Calculated properties

hexagonal TaSi2; r2SCAN meta-GGA; crystallographic density D_x: 9.11 g/cm3; formation energy with respect to competing phases: -104 meV per atom; cohesive energy: 6.22 eV per atom; density of states at the Fermi level: 0.31 per eV per atom; vs measured: density = 9.1 g/cm³ (ceramic, 298 K)
1.04-micron-thick AlAs with 5E15/cm³ doping; DFT (PBEsol); energy relative to the constituent binaries: 0.0 meV per atom
RbI3 in Pnma; HSE06 hybrid DFT; calculated direct band gap: 2.69 eV
InTlAs4P10 in Pnma; r2SCAN meta-GGA; net spin moment: 0.00 μB/atom
ZnTe, doped with 10^20.3 cm⁻³ Li, grown at 1000 °C with anion share 0.25; r²SCAN (remark: in holes, at the solubility limit); log10 of the doping limit in cm⁻³: 19.57
MgLiCl3 in P21/m; r²SCAN+rVV10; E_form: -2.17 eV per atom
Al3GaO6 in Pna21; r2SCAN meta-GGA; mean atomic volume: 9.2 Å³/atom
β-TaLi3O4; r2SCAN meta-GGA; electron self-trapping energy: 1.01 eV; energy of the self-trapped electron level below the conduction band edge: 2.49 eV; depth of the small electron polaron state localised on tantalum: 2.49 eV
GaTl3S3 in Cmc21, non-spin-polarized; optB86b-vdW; mean atomic volume: 27.3 Å³/atom
BeInF3 in Pnma, compare: mixture; LDA against the same mixture; ΔE_LDA vs. competing-phase mixture: 25 meV per atom
Ni4MgY4 in Immm; r2SCAN meta-GGA; net spin moment: 0.00 μB/atom
vacancy-ordered double perovskite Cs2TeCl6; DD-r²SCANH with spin-orbit coupling; E_g^dir − E_g (DD-r2SCANH): 0.24 eV
Mg2AlO6P in C2/m; r2SCAN meta-GGA; mean atomic volume: 9.8 Å³/atom
PdGe2Te3Se in R-3m; r2SCAN meta-GGA; crystallographic density D_x: 6.57 g/cm3; cohesive energy: 3.21 eV per atom; density of states at the Fermi level: 0.566 per eV per atom
CuLaBaO4 in P4/nmm; r2SCAN meta-GGA; crystallographic density D_x: 6.46 g/cm3; formation energy with respect to competing phases: 48 meV per atom; cohesive energy: 5.44 eV per atom; density of states at the Fermi level: 0.08 per eV per atom
CaCsPO4 in P31c; a hybrid's calculation of manganese's light (HSE06 ΔSCF on r²SCAN+U's structure, scaled to measurement); Mn²⁺ emission energy: 2.47 eV